DFT results

beta-TeO2 [Pbca] was studied in r2SCAN+D4, where its E_exfol equals 25.1 meV/Å^2 and its exfoliation energy without dispersion correction equals 12.6 meV/Å^2.
Within our DFT code (PBEsol), Si: silicon with 2 Na and 1 H added, and 1 Si removed, in charge state −1, structure 5e8800 is found to have an energy change from the start of 0.11 eV.
The (111) surface of Au2HfAl [Fm-3m] was studied in r2SCAN+rVV10, where its vacuum work function equals 4.66 eV.
Within r²SCAN, the (12-32) surface of LiY2Rh3 [R-3m] is found to have an E_surf of 1.42 J m⁻².
tetragonal YC2 [I4/mmm] was studied in PBE, where its mass per unit volume equals 4.48 g/cc, its energy relative to competing phases equals 63 meV/atom, its cohesive energy (E_coh) equals 6.85 eV/atom and its electronic DOS g(E_F) equals 0.26 per eV per atom. Measurements on it find a density of 4.528 g/cm³ (CaC2 type) and a cohesive energy of 6.81 eV per atom (tetragonal, atomization energy from thermochemical data at 298 K).
ThPt₅ [P6/mmm, hexagonal] was studied in r2SCAN+rVV10, where its mass per unit volume equals 18.33 g/cc, its energy relative to competing phases equals -35 meV/atom, its cohesive energy (E_coh) equals 7.01 eV/atom and its electronic DOS g(E_F) equals 0.76 per eV per atom.
Within HSE (33% exact exchange), magnesium-doped GaN with a dopant concentration of 10^15 cm⁻³, annealed at 600 °C after growth at 600 °C, an anion share of 1 and a hydrogen partial pressure of 10^0 bar (remark: hydrogen from H2 or its compound with the anion, whichever gives it the lower chemical potential) is found to have an acceptor energy level of 0.461 eV.
the H–Si–CH₂–Si(NH)(O)–OCH₃ surface dimer (ε = −1%) was studied in VASP (PBE, half hole), where its ΔE_B(N 1s) equals -0.78 eV and its ΔBE(Si 2p, right atom) equals 2.74 eV.
Hf₉Pb₄C₆ [R3̄m, rhombohedral] was studied in r2SCAN+rVV10, where its mass per unit volume equals 13.04 g/cc, its energy relative to competing phases equals 26 meV/atom, its cohesive energy (E_coh) equals 7.09 eV/atom and its electronic DOS g(E_F) equals 0.28 per eV per atom.
Within PBEsol, rhombohedral zinc thioindate [R3m, rhombohedral] (compare: structure) is found to have a DFT energy gap at the PBEsol level of 0.25 eV. In experiments on ZnIn2S4 (R3m), the band gap is 2.99 eV (single crystal, 91 K, optical absorption).
Within our DFT code (r2SCAN, Freysoldt), vacancy on a fourfold site neighboring Sr in HfO₂ for Δμ(O) = −2 eV is found to have a first-electron trap depth of 1.55 eV, a structural relaxation energy associated with the first electron of 1.04 eV and an effective correlation energy U of 0.669 eV.
TlBiO2 [P2/c] was studied in r2SCAN+rVV10, where its mass per unit volume equals 9.27 g/cc, its energy relative to competing phases equals 25 meV/atom and its cohesive energy (E_coh) equals 3.73 eV/atom.
Zn₂SiSb₂I₂ [P4̄m2, tetragonal] was studied in r2SCAN+D4, where its magnetization M equals 0.00 μ_B/atom.
A (0001)-oriented surface of PbTi(BO₃)₂ [R3̄, rhombohedral] was studied in r2SCAN+rVV10, where its ionisation energy equals 5.30 eV.
Within VASP (PBEsol with hybrid band edges), GaSe co-doped with 10^18 cm⁻³ Cd and 10^20.5 cm⁻³ Te and grown at 575 °C with an anion share of 1 is found to have a log10 of the hole concentration in cm⁻³ of 16.31, an acceptor energy level of 0.177 eV, a common logarithm of the compensating charge per cubic centimetre of 17.52 and a supersaturation (μ − μ_sat) of 0.459 eV.
Within HSE06, InSbO4 [I41md] is found to have a calculated band gap of 2.27 eV.
Within r²SCAN, LaRuSi3 [I4mm] is found to have a calculated band gap of 0.00 eV. Experiment gives it a band gap of 0 eV (a metal, no gap).
A (211)-oriented surface of thorium monotelluride (ThTe) [Pm3̄m, cubic] was studied in r2SCAN+rVV10, where its E_surf equals 1.23 J m⁻².
Within HSE06, scheelite-type calcium molybdenum oxide [I4₁/a, tetragonal] is found to have a calculated min. direct gap of 4.87 eV. Experimentally, it has a band gap of 4.5 eV (tetragonal scheelite, single crystal, optical absorption).
TlBiW₂O₈ [C2/c, monoclinic] was studied in r²SCAN, where its ΔH_f equals -2.01 eV/atom.
YMgH₅ [P4/mmm, tetragonal] was studied in r²SCAN, where its calculated min. direct gap equals 1.81 eV.
WS2: monolayer WS2 with 3 W removed, structure 7a314e was studied in our DFT code (PBEsol), where its energy change from the start equals -1.24 eV.
rock-salt lutetium monosulfide was studied in PBE, where its mass per unit volume equals 8.81 g/cc, its energy relative to competing phases equals -99 meV/atom, its cohesive energy (E_coh) equals 5.43 eV/atom and its electronic DOS g(E_F) equals 0.43 per eV per atom.
Within r²SCAN, BST 50/50 (BaSrTi₂O₆) [R3m, rhombohedral] is found to have a mass per unit volume of 5.54 g/cc, an energy relative to competing phases of 9 meV/atom and a cohesive energy (E_coh) of 6.43 eV/atom.
Within PBE, a (0001)-oriented surface of Cs₂Pt₃Pb₅ [R3̄m, rhombohedral] is found to have an E_surf of 0.03 J m⁻².
Within r2SCAN+rVV10, RbI2 [P21/c] is found to have a mass per unit volume of 3.83 g/cc, an energy relative to competing phases of 36 meV/atom and a cohesive energy (E_coh) of 2.38 eV/atom.
Within r²SCAN, NdRhCuGe₂ [I4̄m2, tetragonal] is found to have a mass per unit volume of 8.45 g/cc, an energy relative to competing phases of 70 meV/atom and an electronic DOS g(E_F) of 0.66 per eV per atom.
A (111)-oriented surface of Pd₆AuBi [Fm3̄m, cubic] was studied in RPBE, where its RPBE adsorption energy of O equals 1.80 eV, its RPBE adsorption energy of OH equals 0.92 eV and its RPBE adsorption energy difference ΔE_O − ΔE_OH equals 0.88 eV.
Within CCSD(T) embedded in MP2 and periodic PBE-D3, H2O on MgO(001) at +0.5% strain is found to have an E_binding of 0.583 eV.
Within r²SCAN, CuRuTa₂S₄ [P1̄, triclinic] is found to have a volume per atom of 18.2 Å³ per atom.
The (010) surface of ScOF [Pca21] was studied in r²SCAN, where its ionisation energy equals 7.47 eV.
Within r²SCAN, RbYNi4As4 [P4/nmm] is found to have a volume per atom of 18.8 Å³ per atom.